MgAlCrS4 in Imma
functional: r2SCAN+rVV10
average volume per atom: 18.7 Å³/atom

BaSn(BO3)2 in R-3
functional: HSE06
average volume per atom: 12.9 Å³/atom

Mg2TeO5 in Cmcm
functional: HSE06
average volume per atom: 12.1 Å³/atom

Hf(CN2)2 (hafnium carbodiimide) in Pbcn
functional: HSE06
average volume per atom: 16.5 Å³/atom

Ti4Al2CO in P-3m1
functional: HSE06
average volume per atom: 13.2 Å³/atom

ZnBeS2 in I-42d
functional: HSE06
average volume per atom: 16.9 Å³/atom

Al5As3S3 in Pmm2
functional: r2SCAN
average volume per atom: 22.9 Å³/atom

AgCuHgGeS4 in I-4
functional: r2SCAN+rVV10
average volume per atom: 21.1 Å³/atom

Mn4Fe3Al in Fmmm
functional: r2SCAN
average volume per atom: 12.6 Å³/atom

TiCrC2 in P6_3/mmc
functional: PBEsol
average volume per atom: 8.9 Å³/atom

RhAs2 (rhodium diarsenide) in P-1
functional: r2SCAN+D4
average volume per atom: 18.2 Å³/atom

Ba6In2O in P21/c
functional: r2SCAN
average volume per atom: 40.3 Å³/atom

BaAu2SiSe4 in I222
functional: HSE06
average volume per atom: 28.2 Å³/atom

Sr7Mo4O19 in C2/m
functional: HSEsol
average volume per atom: 12.7 Å³/atom

Sr4MnTi3O12 in R-3m
functional: r2SCAN+U
average volume per atom: 11.7 Å³/atom

L10 CrPt
functional: r2SCAN+rVV10
average volume per atom: 14.1 Å³/atom

CoIn3 in P4_2/mnm
functional: revTPSS
average volume per atom: 19.8 Å³/atom
experiment: volume = 20.68 Å³/atom (diffraction)

Ca2MoO5 in C2
functional: r2SCANh
average volume per atom: 15.0 Å³/atom

rock-salt hafnium(III) nitride in Fm-3m
functional: r2SCAN
average volume per atom: 11.6 Å³/atom
experiment: volume = 11.53 Å³/atom (diffraction)

Sc2Zr2O7 in C2/m
functional: r2SCAN
average volume per atom: 14.7 Å³/atom

TiSn9O20 in C2/m
functional: r2SCAN
average volume per atom: 11.9 Å³/atom

pseudobrookite magnesium dititanate
functional: HSE06+D3
average volume per atom: 11.0 Å³/atom
experiment: volume = 11.37 Å³/atom (diffraction)

ZnSnBi2 in I-42d
functional: r2SCAN+rVV10
average volume per atom: 34.1 Å³/atom

Nb5Ga3 in I4/mcm
functional: revTPSS
average volume per atom: 16.5 Å³/atom
experiment: volume = 16.78 Å³/atom (diffraction)

Co2CuGe2 in Pmma
functional: r2SCAN
average volume per atom: 12.6 Å³/atom

Sr2AlTaO6 (strontium aluminum tantalate) in P4/mmm
functional: r2SCAN0
average volume per atom: 11.8 Å³/atom

Rb3Tl3Bi2 in Cmcm
functional: r2SCAN
average volume per atom: 45.0 Å³/atom

Na2AlF5 in Cmcm
functional: r2SCAN
average volume per atom: 13.5 Å³/atom

BaMo2O3(PO4)(P2O7) in Cc
functional: r2SCAN+U
average volume per atom: 13.6 Å³/atom

La2Sb in I4/mmm
functional: r2SCAN+rVV10
average volume per atom: 32.5 Å³/atom
experiment: volume = 32.32 Å³/atom (diffraction)

Ge2WO5 in P2_1/c
functional: r2SCAN
average volume per atom: 16.8 Å³/atom

Ra2MnZn2As2O2 in I4/mmm
functional: r2SCAN
average volume per atom: 20.5 Å³/atom